Calculated properties

| compound | symmetry | case | functional | remark | result | observed |
|---|---|---|---|---|---|---|
| Sr2Ag3ZnAl4 | C222 | - | WC | - | density of states within about 0.4 eV of the Fermi level 0.470 states/eV per atom | - |
| Sr2Au3Al4Sb | P-4m2 | neutral point defect v(Sr), periodic cell with 30 atoms | r2SCAN | - | density of states within about 0.4 eV of the Fermi level 0.401 states/eV per atom | - |
| CoPtSe4 | P2/m | sheet, 2 layers | r2SCAN | - | computed band gap 0.00 eV | - |
| CoNi5 | P4/mmm | (110) surface, 3.5 Å film | HSE12 | - | computed band gap 0.00 eV | - |
| IrCoPt | I4mm | point defect Ni(Ir), 1/18 substitution | r2SCAN | - | density of states within about 0.4 eV of the Fermi level 1.001 states/eV per atom; spin polarisation near the Fermi level -1.97 %; largest spin moment on one atom 2.121 μB | - |
| pyrite-type PbO2 | - | point defect Mn(Pb), 1/8 substitution | r2SCAN+rVV10 | - | substitution energy -2.06 eV | - |
| Fe3Co2Ni5 | P3m1 | point defect Zn(Co) (next to 6 Co and 6 Ni), Zn doping level: 12.5% | PBEsol | - | lattice constant a 2.464 Å; lattice constant c 20.21 Å; mean distance from the doped site to its 12 nearest neighbours 2.468 Å; change in volume per atom 0.487 % | - |
| Au4In | I4/m | (100) face, t_film = 6.6 Å | TM | doubtful | density of states within about 0.2 eV of the Fermi level 0.239 states/eV per atom | - |
| NaYP2S6 | P-1 | neutral point defect v(P) (site 1 of 2), periodic cell with 40 atoms | PBEsol | - | computed gap between filled and empty levels 0.329 eV | - |
| MgTa4Rh5 | P4/mmm | neutral Ta vacancy (site 2 of 2), 40-atom cell | TM | - | density of states within about 0.4 eV of the Fermi level 0.745 states/eV per atom | - |
| Cs2AcYTe4 | Imm2 | - | MACE-MPA-0 (machine-learned potential) | - | shear modulus (Hill average) 14.08 GPa; Young's modulus (Hill average) 35.44 GPa; highest zone-centre vibration of the computed cell 161.0 cm⁻¹; energy of mixing from CsAcTe2 and CsYTe2 in the P63/mmc structure 14.21 meV/atom; Poisson's ratio (Hill average) 0.259; longitudinal speed of sound in a polycrystal 2.881 km/s | - |
| NbPd6Zn | P4/mmm | neutral point defect v(Zn), periodic cell with 32 atoms | r2SCAN+SOC | - | density of states within about 0.4 eV of the Fermi level 0.616 states/eV per atom | - |
| BaV2F6 | P-31m | (11-20) face, t_film = 5.5 Å | HSE06 | not the ground state | largest spin moment on one atom 2.332 μB | - |
| Pb4TeSO10 | Cm | - | AM05 | doubtful: it includes the strain energy of another functional's geometry | energy of mixing from Pb2SO5 and Pb2TeO5 in the C2/m structure 13.72 meV/atom | - |
| Zn6STe5 | Pm | neutral Zn interstitial, 24-atom cell, from the pure elements | HSE06 | doubtful: it includes the strain energy of another functional's geometry | defect formation energy 2.68 eV | - |
| Nb2Mo2O11 | R-3m | - | MS2 | doubtful: it includes the strain energy of another functional's geometry | energy of formation -2.38 eV/atom | - |
| Li3ClI2 | Imm2 | (100) face, t_film = 8.6 Å | PBEsol | - | surface energy 0.16 J/m2 | - |
| ScCuO2 | Cmcm | - | r2SCAN | - | volume 12.8 Å³/atom | ScCuO2 (P63/mmc): volume 12.74 Å³/atom (290 K, diffraction) |
| Cu2CdGeS2Se2 | Fmm2 | - | PET-OMat-S (machine-learned potential) | - | volume 22.0 Å³/atom | - |
| Ta2WGe3Si3 | C2 | neutral point defect v(Ta), relative to the pure elements, supercell of 27 atoms | PBEsol | - | defect formation energy 2.50 eV | - |
| PdAuAg4 | C2/m | - | LDA | - | computed band gap 0.00 eV | - |
| Ba2ThAg2Se5 | C2/m | (010) face, t_film = 8.7 Å | HSE06 | - | computed band gap 2.28 eV | - |
| V7W2Mo2 | C2/m | (001) face, t_film = 17.1 Å | PBEsol | - | work function 4.20 eV | - |
| CrB | - | film, in (100) orientation,, thickness ≈ 9 Å, Ta substituted for the outermost Cr | PBEsol | - | density of states within about 0.2 eV of the Fermi level 0.692 states/eV per atom | - |